Simulation summary

Within vdW-DF2, cobalt triphosphide skutterudite is found to have a volume per atom of 15.8 Å³ per atom. In the lab, it shows a volume of 14.33 Å³/atom (diffraction). bismuth tellurochloride (BiTeCl) (P6_3mc) was studied in PBE0, where its volume per atom equals 36.1 Å³ per atom. Within r²SCAN+rVV10, cubic Laves phase LuAl2 (Fd-3m) is found to have a volume per atom of 18.9 Å³ per atom. Within PBE0, rock salt cesium hydride (Fm-3m) is found to have a G_iso of 7.08 GPa, an orientation-averaged Young's modulus of 17.1 GPa, an effective isotropic Poisson ratio of 0.204, a single-crystal elastic constant C11 of 22.6 GPa, a single-crystal elastic constant C12 of 3.1 GPa and a single-crystal elastic constant C13 of 3.1 GPa. Within r²SCAN+rVV10, V2MnO4 (Fd-3m) is found to have a bulk modulus B of 181 GPa. defect chalcopyrite zinc thiogallate (I-4) (at the r2SCAN geometry) was studied in CAM-B3LYP, where its calculated direct gap E_g^dir equals 6.25 eV. Within rVV10, HoB2 (P6/mmm) is found to have a volume per atom of 12.1 Å³ per atom. When it is measured, the volume is 11.85 Å³/atom (diffraction). L12 AlZr3 was studied in vdW-DF2, where its single-crystal elastic constant C33 equals 136 GPa, its single-crystal elastic constant C44 equals 66.0 GPa and its single-crystal elastic constant C66 equals 66.0 GPa. willemite-type zinc germanate was studied in vdW-DF2, where its formation energy per atom equals -1.71 eV per atom. Ba3MgNb2O9 (P-3m1) was studied in r²SCAN+D4, where its lattice parameter along the a axis equals 5.773 angstrom and its c lattice constant equals 7.085 angstrom. Measurements on Ba3MgNb2O9 (P-3m1) find a = 5.774, c = 7.087 Å (diffraction). Within revPBE, wurtzite CdSe (P63mc) is found to have a highest phonon frequency as q → 0 including the nonanalytic term of 185 1/cm. Measurements on it find a zone-centre LO phonon of 26.1 meV (bulk). Bi2WO6 (Pca21) was studied in LAK, where its volume per atom equals 14.6 Å³ per atom. Measurements on it find a volume of 13.55 Å³/atom (diffraction).